Compound & Symmetry & Case & Functional & Remark & Result & experiment \\
\hline
Zn2PI & R3m & sheet, 4 layers & PBE+D3(BJ) & - & mean NN distance 2.405 Å; distance between the outermost atomic planes 25.15 Å; mean layer spacing 7.112 Å & - \\
NbVO$_4$(100) surface & Imm2, No. 44 & slab thickness = 7.9 Å & DFT-PBEsol & - & average DOS within approximately ±0.2 eV of the Fermi level 0.286 states/eV per atom; spin polarization around the Fermi energy 95.78 %; maximum spin magnetic moment on a single atom 1.273 μ_B & - \\
zinc-blende CdSe & F-43m & (110) surface, 11.0 Å film & LAK & doubtful: it includes the strain energy of another functional's geometry & surface energy per unit area 0.41 J/m2 & - \\
AlAg & P$\bar{6}$m2, No. 187 & - & DFT-PBEsol & - & volume per atom 16.2 Å^3/atom & AlAg (R-3m): volume = 17.18 Å³/atom (diffraction) \\
ordered LiMgAs$_{0.25}$P$_{0.75}$ & P$\bar{4}$3m, No. 215 & - & MS2 & doubtful: it includes the strain energy of another functional's geometry & formation energy from the elements -0.84 eV atom⁻¹ & - \\
ordered In$_{0.5}$Ga$_{0.5}$Se$_{0.5}$Te$_{0.5}$ & Cm, No. 8 & 2D sheet, 1L & DFT (LDA) & doubtful & VBM depth below vacuum 5.49 eV & - \\
kotulskite (PdTe) & - & - & PET-OMat-S (machine-learned potential) & - & volume per atom 22.0 Å^3/atom & volume = 21.17 Å³/atom (diffraction) \\
CrZr$_4$N$_5$(010) surface & Immm, No. 71 & slab thickness = 6.8 Å & DFT-HSE06 & - & maximum spin magnetic moment on a single atom 2.897 μ_B & - \\